First-principles data

When monoclinic C6H4INO in #4 is calculated with GW (G0W0 from r2SCAN), the calculated band gap is 2.1 eV.
When tetragonal SrCu2SiS4 in #121 is calculated with GW (G0W0 from r2SCAN), the calculated band gap is 2.3 eV. Measurements on SrCu2SiS4 (trigonal) find a band gap of 3.4 eV.
We ran HSEsol on Pd12In3Sn in P4/mmm and found that its calculated band gap is 0.0 eV.
When Na4SrTe2F2 in P4/mmm is calculated with HSE06@PBE, the calculated band gap is 1.4 eV.
When orthorhombic germanium tetrahydride in #19 is calculated with r2SCANh, the calculated band gap is 7.1 eV.
When orthorhombic MgZnAg4Si2S8 in #38 is calculated with r2SCANh, the calculated band gap is 2.4 eV.
We ran HSE06 on hexagonal erbium phosphide in #194 and found that its calculated band gap is 0.0 eV.
We ran rSCAN on cubic CaIn in #221 and found that its calculated band gap is 0.0 eV.
When tetragonal FeIr4In3 in #123 ((001) biaxial strain, ε = +1.2%) is calculated with HSE06, the calculated band gap is 0.0 eV.
When cubic strontium stannate ((111) biaxial strain, ε = +3%) is calculated with HSE06 (remark: doubtful: two programs disagree under PBEsol), the calculated band gap is 2.5 eV. In the lab, unstrained SrSnO3 (Pnma) shows a band gap of 3.9 eV (powder, 295 K, UV-Vis-NIR reflectance).
We ran HSE06 on trigonal Mg2Ti4CN in #164 (-3% [0001] uniaxial strain) and found that its calculated band gap is 0.0 eV.
When cubic RhTi7 in #225 is calculated with r²SCAN, the calculated band gap is 0.0 eV.
When monoclinic Pb4Cd2TeSSe4 in #5 ((100) biaxial strain, ε = +0.8%) is calculated with M06-SX, the calculated band gap is 1.0 eV.
When rhombohedral AgZnIn2 in #166 ((0001) biaxial strain, ε = +2.4%) is calculated with HSE06, the calculated band gap is 0.0 eV.
We ran HSE06 on tetragonal MgCdSe2 in #115 and found that its calculated band gap is 2.4 eV.
We ran r²SCAN on InCuTiCl6 in P312 and found that its calculated band gap is 0.3 eV.